DFT (PBEsol) run on ordered In₀.₅Al₀.₅P (P-4m2) finished: volume = 22.7 Å³ per atom
DFT (PBEsol) run on cubic magnesium stannide finished: volume = 25.5 Å³ per atom [experiment: volume = 25.73 Å³/atom (diffraction)]
r2SCAN meta-GGA run on CaZn₂P₂ (calcium zinc phosphide) (P-3m1) finished: volume = 19.0 Å³ per atom [experiment: volume = 19.31 Å³/atom (diffraction)]
PBEsol+D3(BJ) run on ordered HgSe₀.₅Te₀.₅ (P-4m2) finished: volume = 29.8 Å³ per atom
r2SCAN meta-GGA run on Pt₅GaP (platinum gallium phosphide) (P4/mmm) finished: volume = 15.1 Å³ per atom
PET-OMAD-S (machine-learned potential) run on Co-Rh-Al compound Co₂RhAl₃ (P-3m1) finished: volume = 11.9 Å³ per atom
PBEsol+D3(BJ) run on BeCdSSe (P3m1) finished: volume = 19.8 Å³ per atom
PET-OMat-S (machine-learned potential) run on wurtzite ZnSe (P63mc), at 2 GPa finished: volume = 22.9 Å³ per atom [experiment: ZnSe (P63mc) at ambient pressure: volume = 22.39 Å³/atom (diffraction)]